Calculated properties

GLLB-SC predicts that Li7TaO6 (R3) (+1% biaxial strain in the (10-10) plane) has a calculated smallest direct gap of 7.534 eV. HSE06 predicts that GaO₃Sb (Cm) has a calculated smallest direct gap of 4.318 eV. HSE06 gives MgMoO₄ (magnesium molybdate) (I4₁/a) a calculated smallest direct gap of 3.917 eV. Experimentally, MgMoO4 (C2/m) has an optical gap of 4.97 eV (the energy at which the edge's Urbach tails converge, from 100 to 500 K, by optical absorption, on a single crystal). evGW0@r²SCAN predicts that GaAl4BP6 (Cm) (+2% uniaxial strain along [010]) has a calculated smallest direct gap of 2.043 eV.